DFT results

Crystal, Space group, Case, Method, Volume [Å³ per atom], measured
B2 CoGa, Pm-3m, +1% uniaxial strain along [001], PET-OMAD-S (machine-learned potential), 11.5, unstrained CoGa (Pm-3m): volume = 11.98 Å³/atom (diffraction)
ordered Ba0.5Ca0.5, #227, -, DFT (r2SCAN), 52.0, -